DFT (PBE) gives Ge₂COS in No. 9 a lattice constant a of 9.763 Å, a lattice constant b of 6.495 Å, a lattice constant c of 5.743 Å, a density of 3.748 g/cm³, a mean distance to the nearest neighbour of 1.920 Å and a β of the conventional cell of 92.20 °.

DFT (PBE) gives GeSi3 in P-4m2 a shear modulus (Hill average) of 57.56 GPa, a Young's modulus (Hill average) of 138.8 GPa, an elastic constant C11 of 164.1 GPa, an elastic constant C12 of 23.36 GPa and an elastic constant C13 of 49.35 GPa.

DFT (PBE) predicts that GaInO3 in R-3c has an electron effective mass of 0.15 m_e.

r2SCAN meta-GGA predicts that iridium silver nitride (IrAg₃N) in No. 221 (remark: doubtful) has a largest spin moment on one atom of 0.618 μB.

DFT-LDA gives HfTiSi2 in Pmc21 a density of states within about 0.4 eV of the Fermi level of 0.353 states/eV per atom.

PET-MAD-S 1.6 (machine-learned potential) gives TaNbAsP in No. 44 (+3% uniaxial strain along [100], other dimensions held) an energy relative to the unstrained cell of 12.96 meV/atom and a uniaxial stress, positive in tension of 8.161 GPa.

SCAN gives Y2Zn17 in R-3m a computed band gap of 0.00 eV.

DFT (PBE) gives tantalum niobium carbide (TaNb₂C₃) in No. 8 (remark: doubtful: it includes the strain energy of another functional's geometry) an energy relative to the C2/m order with 44% unlike pairs of -0.090 meV/atom.

DFT (PBEsol) predicts that grattarolaite (Fe₃PO₇) (remark: doubtful: it includes the strain energy of another functional's geometry) has a formation energy of -1.49 eV/atom.

PBE+U gives LiVC₂O₆ in No. 148 a formation energy of -2.15 eV/atom.

DFT (PBE) gives the Nb-W-Mo compound NbWMo₂ in No. 6 (-1.5% biaxial strain in the (001) plane) a density of states within about 0.2 eV of the Fermi level of 0.442 states/eV per atom, an energy relative to the unstrained cell of 8.953 meV/atom and a mean in-plane stress, positive in tension of -5.693 GPa.

DFT (PBEsol) predicts that scandium gold phosphide (ScAuP) in No. 189 has a density of states within about 0.2 eV of the Fermi level of 0.847 states/eV per atom.

r2SCAN meta-GGA predicts that In6PAs5 in Cm (-4.5% biaxial strain in the (100) plane, other dimensions held) has an energy relative to the unstrained cell of 52.08 meV/atom and a mean in-plane stress, positive in tension of -7.317 GPa.

GFN1-xTB (tight binding) gives Ge3Si7 in R3m (at 1.5 GPa) a volume of 22.2 Å³/atom.

DFT (PBE) predicts that zinc palladium oxide (ZnPdO₂) in No. 53 (-2% biaxial strain in the (010) plane) has a longest distance from Zn to its first shell of neighbours of 2.028 Å and a strain normal to the (010) plane of 3.109 %.

revTPSS predicts that Ti₃Co₃GeSi₂ in No. 174 (-2.4% uniaxial strain along [1-100]) has a density of states within about 0.2 eV of the Fermi level of 0.659 states/eV per atom.

PET-OMAD-S (machine-learned potential) predicts that Cd₂ZnSeTe₂ in No. 156 (+0.8% biaxial strain in the (10-10) plane) has an energy relative to the unstrained cell of 0.859 meV/atom and a mean in-plane stress, positive in tension of 0.566 GPa.

GW (G0W0 from PBE) predicts that tetragonal PbTiO3 in P4mm (+2.4% uniaxial strain along [110]) has a computed band gap of 3.33 eV.

r2SCAN meta-GGA gives rock-salt LiCl in Fm-3m (remark: doubtful) a volume of 16.4 Å³/atom. When it is measured, the volume is 17.00 Å³/atom (diffraction).

DFT (PBE) predicts that the Hg-Cd compound Hg₂Cd in No. 139 (on the lattice of Hf2Cd) has a density of states within about 0.2 eV of the Fermi level of 0.332 states/eV per atom and a mean Fermi velocity of 12.26 10⁵ m/s.

r2SCAN meta-GGA predicts that InSbO4 in P3121 has a computed smallest direct gap of 2.361 eV.

r2SCAN meta-GGA predicts that yttrium aluminum nitride (Y₃AlN₄) in No. 6 has a volume of 15.7 Å³/atom.

HSE06@PBE gives W₄Se₇Te in No. 156 (-3.6% biaxial strain in the (0001) plane) a computed smallest direct gap of 1.513 eV.

PET-OMAD-S (machine-learned potential) predicts that InGa3Al2N6 in P3m1 (remark: without LO-TO splitting) has a highest zone-center phonon of 794 cm-1.